First-principles data

r2SCAN+U+rVV10 gives Ni(OH)₃·H₂O (C2, no. 5) a calculated band gap of 0.98 eV. HSE gives Si₂CN₄ (Aea2, no. 41) a calculated band gap of 5.77 eV. r²SCAN predicts that Nb₂I₂Br₅Cl (P1, no. 1) has a volume of 32.9 Å³ per atom. r²SCAN predicts that CuYbSi (P6₃/mmc, no. 194) has an energy of formation of -0.57 eV per atom. GGA-PBE predicts that MnAg₂TeO₆ (Imm2, no. 44) has a density of 6.32 g/cm³, an energy above competing phases of 59 meV/atom and a cohesive energy of 3.86 eV/atom. r²SCAN predicts that hexagonal SnFe has a volume of 18.4 Å³ per atom. Experiment gives it a volume of 18.15 Å³/atom (diffraction). r2SCAN+U predicts that Li3Ni8Si4O20 (P-1) has a volume of 9.1 Å³ per atom. r²SCAN predicts that BeMgLaH₇ (Cm, no. 8) has a calculated least direct gap of 3.64 eV. r²SCAN gives KReO4 (I41/a) a net moment of 0.00 μB per atom. GGA-PBE gives Cs₃BO₃ (C2/m, no. 12) (spin-paired calculation) an energy of formation of -1.83 eV per atom. GGA-PBE gives Ni₆Sc₇Sb₇ (R3, no. 146) an energy of formation of -0.89 eV per atom. DD-r2SCANH with spin-orbit coupling gives BiPb₂SbO₆ (R3, no. 146) a calculated band gap of 3.21 eV.